{"compound": "Y2Ga2Se", "space_group": "R-3m, #166", "system": "(0001) plane strained biaxially by -1.5%", "method": "MGGAC", "calculated band gap [eV]": 0.00}
{"compound": "VHf2TaSi4", "space_group": "Pmmm, #47", "system": "6 GPa", "method": "WC", "density of states within about 0.2 eV of the Fermi level [states/eV per atom]": 0.495}
{"compound": "Rh2NiAg3", "space_group": "C2/m, #12", "method": "LDA", "density of states within about 0.2 eV of the Fermi level [states/eV per atom]": 1.419, "spin polarisation near the Fermi level [%]": -23.55, "largest spin moment on one atom [μB]": 0.277}
{"compound": "Y2CuAl", "space_group": "P4/mmm, #123", "method": "PBEsol", "elastic Debye temperature [K]": 327.0}
{"compound": "LiAgAl2Se4", "space_group": "I-4, #82", "method": "PBEsol", "static permittivity": 8.4}
{"compound": "Sr3Au2Sn3Pb", "space_group": "P1, #1", "system": "Cm configuration, 33% heteroatomic pairs", "method": "optB88-vdW", "density of states within about 0.4 eV of the Fermi level [states/eV per atom]": 0.405}
{"compound": "KAlSe2", "space_group": "I-42d, #122", "system": "4 GPa", "method": "GW (G₀W₀@r2SCAN)", "calculated band gap [eV]": 4.53}
{"compound": "WMo3S6Se2", "space_group": "Imm2, #44", "method": "PET-MAD-S 1.6+D3(BJ) (machine-learned potential)", "volume [Å³ per atom]": 18.5}
{"compound": "Na4SrTe2F2", "space_group": "P4/mmm, #123", "system": "1 GPa", "method": "HSE06@PBE", "calculated band gap [eV]": 1.09}
{"compound": "Lu5CSe4", "space_group": "I4/m, #87", "method": "HSE06", "volume [Å³ per atom]": 21.0}
{"compound": "Co2Ag2Ni", "space_group": "I4mm, #107", "method": "PBEsol", "density [g/cm³]": 10.06, "mean distance to the nearest neighbour [Å]": 2.507, "lattice constant a [Å]": 2.678, "lattice constant c [Å]": 18.05, "mean distance from the Ni site to its 13 nearest neighbours [Å]": 2.625}
{"compound": "C20H20S2", "space_group": "P-1, #2", "system": "2 GPa", "method": "PET-MAD-S 1.6+D3(BJ) (machine-learned potential)", "remark": "without LO-TO splitting", "top optical phonon [cm⁻¹]": 3220}
{"compound": "HfPtSe4", "space_group": "P1, #1", "method": "MACE-MPA-0+D3(BJ) (machine-learned potential)", "energy of formation [eV per atom]": -0.79}
{"compound": "TiCo2Al5", "space_group": "P2/m, #10", "method": "PBEsol", "energy of formation [eV per atom]": -0.21}
{"compound": "CrPt2Cd", "space_group": "P4/mmm, #123", "system": "in the unit cell of CrPt2Ag", "method": "PBEsol", "density of states within about 0.4 eV of the Fermi level [states/eV per atom]": 0.658, "shear modulus (Hill average) [GPa]": 94.04, "Young's modulus (Hill average) [GPa]": 247.7, "largest spin moment on one atom [μB]": 1.865, "Poisson's ratio (Hill average)": 0.317, "longitudinal speed of sound in a polycrystal [km/s]": 4.716}
{"compound": "Ru5Ir2Si2Ge2", "space_group": "P3m1, #156", "method": "PET-OMat-S (machine-learned potential)", "bulk modulus [GPa]": 201}
{"compound": "SrFeBi2O6", "space_group": "R3, #146", "system": "under uniaxial strain of +3% in the [0001] direction", "method": "PBEsol", "largest spin moment on one atom [μB]": 3.763, "energy relative to the unstrained cell [meV/atom]": 2.925, "uniaxial stress, positive in tension [GPa]": 2.363}
{"compound": "Cr3Au5", "space_group": "Cmmm, #65", "system": "under biaxial strain of +3% in the (001) plane, other dimensions fixed", "method": "PET-OMat-S (machine-learned potential)", "remark": "not the ground state", "energy relative to the unstrained cell [meV/atom]": 22.98, "mean in-plane stress, positive in tension [GPa]": 6.626}
{"compound": "AgNaAl2Te4", "space_group": "I-4, #82", "method": "PBEsol", "volume [Å³ per atom]": 31.8}
{"compound": "C10H16N2O3Se4", "space_group": "C2/c", "method": "rVV10", "shear modulus (Hill average) [GPa]": 5.39, "Young's modulus (Hill average) [GPa]": 14.10, "Poisson's ratio (Hill average)": 0.307}
{"compound": "Zr7TaSi8", "space_group": "Cm, #8", "method": "r²SCAN", "density [g/cm³]": 6.270, "mean distance to the nearest neighbour [Å]": 2.577, "lattice constant a [Å]": 10.55, "lattice constant b [Å]": 7.571, "lattice constant c [Å]": 6.927, "β of the conventional cell [°]": 90.31}
{"compound": "Nb3Si", "space_group": "I-4", "method": "TM", "calculated band gap [eV]": 0.00, "experiment": "Nb3Si (phase not stated): band gap = 0 eV (a metal, no gap)"}
{"compound": "B2 MnPd", "system": "(111) plane strained biaxially by -3%", "method": "MS1", "remark": "not the ground state", "net moment [μB per atom]": 2.29}
{"compound": "Ag8InSn2", "space_group": "C2/m, #12", "method": "PBEsol", "remark": "without LO-TO splitting", "top optical phonon [cm⁻¹]": 145}
{"compound": "CaNiCoC2", "space_group": "I-4m2, #119", "method": "HSE06", "calculated band gap [eV]": 0.00}
{"compound": "Rb6O2ClBr", "space_group": "Cmmm", "method": "PBEsol", "lattice constant a [Å]": 10.60, "lattice constant b [Å]": 10.62, "lattice constant c [Å]": 5.558, "density [g/cm³]": 3.505, "mean distance to the nearest neighbour [Å]": 2.878}
{"compound": "CaYSe2", "space_group": "R-3m, #166", "method": "RPA@r2SCAN", "energy relative to the P4/mmm order [meV/atom]": 1.650}
{"compound": "Ba2CoCuN", "space_group": "P4/mmm, #123", "method": "r²SCAN", "elastic constant C33 [GPa]": 243.4, "elastic constant C44 [GPa]": 17.05, "Poisson's ratio (Hill average)": 0.288, "longitudinal speed of sound in a polycrystal [km/s]": 4.126, "transverse speed of sound in a polycrystal [km/s]": 2.251, "elastic Debye temperature [K]": 263.2}
{"compound": "PtNi", "space_group": "Pmmn, #59", "method": "LDA", "density of states within about 0.2 eV of the Fermi level [states/eV per atom]": 1.612, "mean Fermi velocity [10⁵ m/s]": 2.451, "spin polarisation near the Fermi level [%]": -51.10, "largest spin moment on one atom [μB]": 0.730, "experiment": "Ni0.5Pt0.5 (alloy, Fm-3m): ordered moment = 0.28 μB (for Ni, magnetic diffuse neutron scattering)"}
{"compound": "ScGaAl2N4", "space_group": "P1, #1", "method": "PBEsol", "volume [Å³ per atom]": 11.6}
{"compound": "Ag2Zn3Tl3", "space_group": "R32, #155", "method": "PBEsol", "volume [Å³ per atom]": 20.0}
{"compound": "Ag2AsPO6", "space_group": "C2/m, #12", "method": "PET-MAD-S 1.6 (machine-learned potential)", "lowest optical phonon at the zone centre (negative if imaginary) [cm⁻¹]": -29.65}